Computed values

- NaPbLaI3Br3 (P3): DFT-PBE calculated band gap 3.0 eV
- BaLaF5 (R3m): DFT-r2SCAN net magnetic moment μ 0.0 μ_B/atom
- NbO2 (P21/c): DFT-r2SCAN crystal density 5.90 g/cm3, signed distance to the hull of all other phases (positive above) -22 meV per atom, crystal binding energy relative to isolated atoms 6.83 eV/atom; vs measured: NbO2 (I41/a): density = 5.9 g/cm³ (X-ray); NbO2 (tetragonal, I41/a): cohesive energy = 6.9272 eV per atom (0 K)
- PrNi4Sn2 (I4/mcm): DFT-r2SCAN α_V/3 at 300 K (r2SCAN, full QHA) 13.5 ×10⁻⁶ K⁻¹, percentage of the positive CTE contribution offset by negative-Grüneisen modes at 300 K (r2SCAN) 1 %
- BaMg2NiH8 (R-3m): r²SCAN+rVV10 average volume per atom 10 Å3/atom
- NaCl-type ThAs: phonons alone in r²SCAN, at 300 K electron MFP at 300 K from r²SCAN 7.3 nm
- Rb2ScInO4 (P2/m): DFT-r2SCAN net magnetic moment μ 0.0 μ_B/atom
- MoO2Br2 (Cc): DFT-HSE06 calculated band gap 2.2 eV
- BaZnOS (Cmcm): DFT-HSE06 calculated smallest valence-to-conduction band separation at the same k-point 3.69 eV
- Li2CaTi2N4 (I41/acd): DFT-r2SCAN crystal density 2.92 g/cm3, signed distance to the hull of all other phases (positive above) 90 meV per atom
- Rb2Sb4O7 (P-1): DFT-r2SCAN conduction-band density of states effective mass 1.20 mₑ, m*_e along the lightest axis 0.46 mₑ, m*_e along the heaviest axis 2.94 mₑ, vertical energy gap from the conduction band edge to the next band up 0.73 eV, hole density-of-states effective mass 5.10 mₑ, minimum eigenvalue of the hole effective-mass tensor 2.36 mₑ
- rhombohedral MoSe2: r²SCAN+D4 smallest energy separation to the next band among states near the valence band maximum 1.67 eV, minimum eigenvalue of the hole effective-mass tensor 0.80 mₑ, highest hole effective mass in any crystal direction 1.21 mₑ, energy separation between the highest and second-highest valence bands at the VBM k-point 1.79 eV, mean in-plane effective mass of electrons m_e* 0.57 mₑ; vs measured: MoSe2 (phase not stated): hole mass = 0.67 m_e (monolayer, spin-resolved, lighter of two spin-split valence bands)
- BaIrTlH6 (F-43m): DFT-r2SCAN crystal density 6.85 g/cm3, signed distance to the hull of all other phases (positive above) 24 meV per atom, crystal binding energy relative to isolated atoms 3.24 eV/atom
- InSnTe (P3m1), wavelength: 300, thickness: 10: DFT-PBEsol CIELAB chroma C*_ab 4, flat-surface absorptance averaged over the solar spectrum 23 %, daylight transmittance at a film thickness of 10 nm 20 %, width of the spectral range with hyperbolic behavior 0.00 eV, variation of reflectance R with polarisation at 300 nm 16 points
- Na7InS3 (I4/mmm): DFT-r2SCAN calculated band gap 0.0 eV
- Pb2InS2I (P3m1): r²SCAN+rVV10 crystal density 6.58 g/cm3, signed distance to the hull of all other phases (positive above) 66 meV per atom, crystal binding energy relative to isolated atoms 3.32 eV/atom
- ordered K0.5Li0.5ZnAs (P-6m2): DFT-r2SCAN net magnetic moment μ 0.0 μ_B/atom
- CoNiBeSi (P42/mmc): DFT-r2SCAN crystal density 6.64 g/cm3, signed distance to the hull of all other phases (positive above) 1 meV per atom, crystal binding energy relative to isolated atoms 4.97 eV/atom, DOS at E_F 0.25 per eV per atom
- α-Si3N4: DFT-HSE06 calculated smallest valence-to-conduction band separation at the same k-point 6.20 eV; vs measured: optical gap = 5.6 eV (powder, diffuse reflectance edge)
- ZrNbTlC (P63mc): DFT-r2SCAN net magnetic moment μ 0.0 μ_B/atom
- UCo3B2 (P6/mmm): DFT-r2SCAN largest local moment 1.69 μB, magnetisation μ_0M 0.30 T, absolute value of the spin polarization at E_F 17 %, energy of the lowest non-ferromagnetic order relative to the ferromagnetic state 32 meV per magnetic atom
- CaTaN2 (P63/mmc): r²SCAN+rVV10, from the optical spectrum conduction-electron plasma energy 3.01 eV
- KAuS2 (P4/mbm): r²SCAN, of the electrons alone n 2.446
- KICl4 (I4/mcm): HISS band gap calculated with HISS 3.95 eV, offset of the lowest direct gap above the band gap calculated with HISS 0.00 eV
- KAs4O6Cl (P6/mmm): DFT-HSE06 calculated band gap 4.6 eV
- Heusler Ru2TiGa (Fm-3m): PBEsol with the coupling to phonons Sommerfeld coefficient 11.36 mJ/(mol K²)
- KSnAs3O6 (R3): DFT-r2SCAN net magnetic moment μ 0.0 μ_B/atom
- LuSeCl (Pmmn): r²SCAN+rVV10 highest hole effective mass in any crystal direction 37.59 mₑ, energy separation between the highest and second-highest valence bands at the VBM k-point 0.38 eV, minimum energy separation to the next conduction band for states near the CBM 0.00 eV, smallest energy separation to the next band among states near the valence band maximum 0.30 eV, electron mass m_n* along the lightest direction parallel to the layers 0.84 mₑ, intralayer anisotropy factor of m_e* (largest/smallest) 1.2
- Ba3Rh(CN)3 (P63/m): DFT-r2SCAN Γ_4ph/Γ_total of heat-carrying phonons at 300 K (r2SCAN, BTE) 30 %
- Tl2PdCl4 (P4/mmm): DFT-r2SCAN crystal density 5.04 g/cm3, signed distance to the hull of all other phases (positive above) -8 meV per atom, crystal binding energy relative to isolated atoms 2.93 eV/atom
- scheelite-type YAsO4 (I41/a): DFT-r2SCAN crystal density 5.41 g/cm3, signed distance to the hull of all other phases (positive above) 7 meV per atom, crystal binding energy relative to isolated atoms 5.67 eV/atom; vs measured: YAsO4 (chernovite, I41/amd): density = 4.866 g/cm³ (single crystal, calculated from X-ray cell)
- Zr13Rh7 (P3m1): DFT-r2SCAN net magnetic moment μ 0.0 μ_B/atom